Calculated properties

Zn2Cd2SeTe3 (space group R3m) by PBE → lowest q = 0 optical phonon frequency ν_opt (minus sign if imaginary) 26.44 cm-1
C14 ZrCr₂ (space group P6₃/mmc) by r²SCAN → N(E) within ~0.4 eV of EF 0.849 states/eV per atom
CsCl-type CoSi (space group Pm-3m) by LDA → N(E) within ~0.2 eV of EF 0.995 states/eV per atom, electron spin polarization in an energy window around EF -34.61 %, maximum local spin moment 0.268 μ_B
SiGe (space group Imm2) by MACE-MPA-0 (machine-learned potential) → Hill-averaged shear modulus GH 43.90 GPa, aggregate Young's modulus Y (VRH) 110.9 GPa
BaWO₄ (space group I4₁/a), at 6 GPa by r²SCAN → CBM effective mass 1.69 mₑ
cubic SrTiO₃, +2% strain along [001], no Poisson relaxation by rigid-ion Morse (force field) → strain energy 3.583 meV/atom, applied uniaxial stress (σ > 0 for tension) 4.598 GPa
B2NP (space group Pmm2) by PBE+D3(BJ) → unit-cell parameter a 2.825 Å, b lattice parameter 6.738 Å, lattice parameter c 5.032 Å, mass per unit volume 2.309 g/cm3, mean nearest-neighbour distance 1.557 Å
alpha-LiAlO₂, under biaxial strain of -0.5% in the (112̄0) plane by LDA → volume 7.7 Å³/atom; vs experimental value: unstrained LiAlO2 (P41212): volume 10.52 Å³/atom (diffraction)
Sn2SSe3 (space group P3m1), -1% biaxial strain in the (0001) plane by PET-OMat-S+D3(BJ) (machine-learned potential) → strain energy 1.909 meV/atom, avg. in-plane stress (+ = tension) -1.243 GPa
Cu₄BiAs₃S₄ (space group Pm) by SevenNet-l3i5 (machine-learned potential) → enthalpy of formation -0.16 eV/atom
hexagonal WC (space group P-6m2) by r²SCAN (remark: doubtful: it includes the strain energy of another functional's geometry) → enthalpy of formation -0.24 eV/atom; vs experimental value: formation enthalpy -38.1 kJ/mol (hexagonal, 298 K, error above 10%)
Bi₄S₃Se₃, free-standing 2D crystal by SCAN → VBM depth below vacuum 6.34 eV
PdNiGeSi (space group Pmn2₁) by PBEsol → volume 13.9 Å³/atom
Ge₂HfSnO₆ (space group P4/m) by PBEsol → mass per unit volume 7.133 g/cm3, mean nearest-neighbour distance 2.119 Å, unit-cell parameter a 5.550 Å, lattice parameter c 4.070 Å, mean Ge-site bond distance (CN = 8) 2.608 Å
EuSnN₂ (space group P3m1), under biaxial strain of -3% in the (101̄0) plane by PBE → volume 17.9 Å³/atom
CdZnSSe (space group P3m1), +3.6% strain along [0001], no Poisson relaxation by PBEsol → hole eff. mass (directional harmonic avg.) 0.200 mₑ, strain energy 10.41 meV/atom, applied uniaxial stress (σ > 0 for tension) 4.051 GPa